Calculated properties

Experimentally, unstrained Li2O (Fm-3m) has an optical gap of 6.6 eV (optical absorption). According to DFT (PBEsol), Li2O in Fm-3m, no. 225 ((111) plane strained biaxially by -0.8%) has a theoretical energy band gap of 4.9 eV.
At the DFT (PBE) level, ordered In0.5Al1.5O3 in R32, no. 155 (R3-ordered, unlike-pair fraction 38%) shows a volume of 10 Å3/atom.
At the DFT (LDA) level, CeRuPO in P4/nmm, no. 129 (under 10 GPa) shows a volume of 14 Å3/atom.
Experiment gives unstrained GeS (orthorhombic layered, Pnma) a hole mass of 2.44 m_e (along c, 77 K, ARPES). At the rev-vdW-DF2 level, orthorhombic GeS in Pnma, no. 62 ((100) plane strained biaxially by +1.2%) shows a hole eff. mass (directional harmonic avg.) of 0.487 mₑ, an E(ε) − E(0) of 1.618 meV per atom and a mean in-plane stress σ_∥ (positive = tensile) of 1.147 GPa.
In experiments on ZrGeO4 (I41/a), the bulk modulus is 238 GPa (high-pressure angle-dispersive powder X-ray diffraction). At the PET-OMAD-S (machine-learned potential) level, ZrGeO4 in I-4m2, no. 119 shows a bulk modulus of 178 GPa.
According to PBE+D3(BJ), LaIBr in P-3m1, no. 164 (P-3m1-ordered, unlike-pair fraction 25%) has a formation energy of -1.8 eV per atom.
At the DFT (LDA) level, Cu2PF in R-3m, no. 166 shows a DOS near E_F (about ±0.2 eV) of 0.323 states/eV per atom and an average band velocity magnitude at E_F of 5.900 10⁵ m/s.
According to MACE-MPA-0 (machine-learned potential), CuBiO2 in Pnma, no. 62 has a lowest q = 0 optical phonon frequency ν_opt (minus sign if imaginary) of 16.01 cm-1.
At the DFT (PBEsol) level, LaScInN3 in Imm2, no. 44 shows a bulk modulus of 104 GPa.
At the revTPSS level, Zn2Ge in Fm-3m, no. 225 shows a DOS near E_F (about ±0.2 eV) of 0.198 states/eV per atom and an average band velocity magnitude at E_F of 10.13 10⁵ m/s.
At the hybrid DFT (HSE06) level, rutile FeF2 in P42/mnm, no. 136 (+2.25% shear deformation between [110] and [001]) (remark: doubtful: the step to a band edge, which was taken from another method's bands, may not hold here) shows a theoretical energy band gap of 3.6 eV.
At the DFT (PBEsol) level, Ag2PdSn in Pm (-1% uniaxial strain along [001]) shows an a of 5.152 angstrom, a cell parameter along the b axis of 4.655 angstrom, a lattice parameter c of 5.723 angstrom, a calculated density of 10.67 g/cm³, a mean NN distance of 2.825 angstrom and a shortest center-to-vertex distance in the Sn coordination polyhedron of 2.791 angstrom.